DFT results

TaRh$_2$Ga (P4/mmm) by HISS → density of states N(E) averaged over approximately E$_F$ ± 0.2 eV 0.352 states/eV per atom, Fermi velocity averaged over the Fermi surface 7.866 10⁵ m/s
ordered Hf$_{0.25}$Zr$_{0.25}$Ti$_{0.5}$NiGe (Pm), +3.38% shear strain between [010] and [001] by HSE06 → lowest Γ-point phonon frequency excluding acoustic modes (imaginary reported as negative) 113.6 cm^-1
MgInGa$_4$S$_8$ (F-43m) by PBEsol+D3(BJ) → density of states N(E) averaged over approximately E$_F$ ± 0.4 eV 0.185 states/eV per atom
Mo$_3$S$_5$Te (P3m1) by GFN1-xTB (tight binding) (remark: doubtful: it relaxed to a cell whose proportions differ from the given one's by over 8%) → calculated E$_{gap}$ 0.0 eV
NbAgCo$_2$Ni$_2$ (Imm2) by HSE06 (remark: doubtful) → highest Γ-point phonon frequency of the simulation cell 367.0 cm^-1, formation energy referenced to the F-43m phases of NbAgCo$_4$ and NbAgNi$_4$ -9.916 meV per atom
CuGa$_2$AsSe$_2$ (I-4m2), on the lattice of CuGa2AsTe2 by r2SCAN → mean NN distance 2.548 Å, ⟨d⟩ from the Se site to its 4 NNs 2.560 Å
Pb$_7$Sn$_3$ (C2/m) by PBEsol → volume per atom 29 Å^3/atom
NbTi$_2$InB (P4/mmm) by r2SCAN+SOC → volume per atom 16 Å^3/atom
rock-salt AlN by LDA → calculated E$_g$ (direct) 6.019 eV; vs experiment: AlN (F-43m): smallest direct gap = 5.93 eV (film, spectroscopic ellipsometry)
Sc$_3$MgO (Pm-3m) by MS0 → ΔH$_f$ -1.3 eV/atom
MgBe$_3$Se$_4$ (P6$_3$mc) by PBEsol → ΔH$_f$ -0.9 eV/atom
LaNi$_2$P$_2$ (I4/mmm) by r2SCAN → ρ$_{calc}$ 6.838 g/cm3, mean NN distance 2.452 Å, cell length a 3.990 Å, c 9.707 Å, ⟨d⟩ from the La site to its 16 NNs 3.126 Å; vs experiment: a = 4.007, c = 9.632 Å (295 K, X-ray diffraction)
ZrRhNiCu (Pmmm), +3% uniaxial strain along [001] by PET-OMAD-S (machine-learned potential) → volume per atom 14 Å^3/atom
LiO (P4$_2$/mmc) by BLYP → ΔH$_f$ -1.3 eV/atom; vs experiment: Li2O2 (P63/mmc): formation enthalpy = -151.9 kcal/mol (298 K)
Ba$_2$Mn$_2$FeCoP$_4$ (C222), at 3 GPa by PBEsol → density of states N(E) averaged over approximately E$_F$ ± 0.2 eV 0.665 states/eV per atom
NaInSe$_2$ (R3m) by r2SCAN → ΔH$_f$ -1.0 eV/atom